{"formula": "Hf(AsO4)Cl", "sg": "C2/m", "xc": "HSE06 hybrid DFT", "computed bandgap energy [eV]": 5.05}
{"formula": "Ca₂O₄Pb", "sg": "Pbam, No. 55", "xc": "HSE06 hybrid DFT", "computed bandgap energy [eV]": 2.75, "expt.": "band gap 2.94 eV (orthorhombic, powder)"}
{"formula": "BaGa₂GeS₆", "sg": "P1, No. 1", "xc": "HSE06 hybrid DFT", "computed bandgap energy [eV]": 3.85, "expt.": "BaGa2GeS6 (trigonal, R3): band gap 3.26 eV"}
{"formula": "Bi₂CuLiS₄", "sg": "Cmcm, No. 63", "xc": "r2SCAN+rVV10", "computed bandgap energy [eV]": 1.13}
{"formula": "Br₄Cl₂Rb₂Zr", "sg": "I4/mmm, No. 139", "xc": "evGW0", "computed bandgap energy [eV]": 5.59}
{"formula": "CoTcCl6", "sg": "R-3", "xc": "r2SCAN+U", "computed bandgap energy [eV]": 1.39}
{"formula": "NaScSe₂", "sg": "R-3m, No. 166", "xc": "an optimally tuned hybrid with spin-orbit coupling", "computed bandgap energy [eV]": 2.65}
{"formula": "Pt₅SrTe", "sg": "P4/mmm, No. 123", "xc": "HSE06 hybrid DFT", "computed bandgap energy [eV]": 0.00}
{"formula": "CaO₂Sr", "sg": "R-3m, No. 166", "xc": "HSE06 hybrid DFT", "computed bandgap energy [eV]": 4.89}
{"formula": "CuHgKS₂", "sg": "I-4m2, No. 119", "xc": "HSE06 hybrid DFT", "computed bandgap energy [eV]": 1.44}
{"formula": "Al₃In₂P₅", "sg": "I-4m2, No. 119", "xc": "HSE06 hybrid DFT", "computed bandgap energy [eV]": 2.23}
{"formula": "Sr2NiFe2N3", "sg": "C2/c", "xc": "DFT (PBE)", "computed bandgap energy [eV]": 0.00}
{"formula": "BaO₆Ra₂W", "sg": "R-3, No. 148", "xc": "HSE06 hybrid DFT", "computed bandgap energy [eV]": 4.18}
{"formula": "Be₂MoO₈W", "sg": "P3₂21, No. 154", "xc": "r2SCAN+U", "computed bandgap energy [eV]": 4.64}
{"formula": "BaCl₄Pd", "sg": "I4/mcm, No. 140", "xc": "HSE06 hybrid DFT", "computed bandgap energy [eV]": 2.67}
{"formula": "Bi₆Cd₄Mg₅", "sg": "C2/m, No. 12", "xc": "r2SCAN meta-GGA", "computed bandgap energy [eV]": 0.00}
{"formula": "GaNaS₂Se₂", "sg": "P1, No. 1", "xc": "HSE06 hybrid DFT", "computed bandgap energy [eV]": 2.13}
{"formula": "KTl2CrF6", "sg": "Fm-3m", "xc": "HSE06 hybrid DFT", "computed bandgap energy [eV]": 4.61}
{"formula": "AlHfLu₂Re₅", "sg": "C2/c, No. 15", "xc": "r2SCAN meta-GGA", "computed bandgap energy [eV]": 0.00}
{"formula": "CdMg₃S₄", "sg": "Pmn2₁, No. 31", "xc": "DD-r2SCANH with spin-orbit coupling", "computed bandgap energy [eV]": 4.82}
{"formula": "HRbS", "sg": "P4/nmm, No. 129", "case": "start: HSE06", "xc": "GW (G0W0@HSE06)", "computed bandgap energy [eV]": 5.85}
{"formula": "Br₃CsPb", "sg": "R-3m, No. 166", "xc": "HSEsol", "computed bandgap energy [eV]": 4.15}
{"formula": "AgCl₆Nb", "sg": "R-3, No. 148", "xc": "HSE06 hybrid DFT", "computed bandgap energy [eV]": 2.47}
{"formula": "RbLu(SO4)2", "sg": "P-3m1", "xc": "HSE06 hybrid DFT", "computed bandgap energy [eV]": 7.38}
{"formula": "Ba₃O₉Sc₄", "sg": "R-3m, No. 166", "xc": "r2SCAN meta-GGA", "computed bandgap energy [eV]": 3.97}
{"formula": "LiVO2", "sg": "C2/m", "xc": "r2SCAN meta-GGA", "computed bandgap energy [eV]": 0.50}
{"formula": "CoIr₂S₄", "sg": "Fd-3m, No. 227", "xc": "r2SCAN meta-GGA", "computed bandgap energy [eV]": 0.60}
{"formula": "As₃MoRbRe₂", "sg": "P2₁/m, No. 11", "xc": "r2SCAN+rVV10", "computed bandgap energy [eV]": 0.28}
{"formula": "La₃N₇W₂", "sg": "I4/mmm, No. 139", "xc": "r2SCAN meta-GGA", "computed bandgap energy [eV]": 0.00}
{"formula": "(POCl3)(Cl2)", "sg": "P21/m", "xc": "r2SCAN+D4", "computed bandgap energy [eV]": 3.34}
{"formula": "BiBrO", "sg": "P2₁3, No. 198", "xc": "HSEsol", "computed bandgap energy [eV]": 3.49, "expt.": "BiBrO (P4/nmm): band gap 2.92 eV (experimental value quoted from Springer Materials)"}
{"formula": "FeK₃O₉Te₂", "sg": "P6₃/mmc, No. 194", "xc": "HSE06 hybrid DFT", "computed bandgap energy [eV]": 3.41}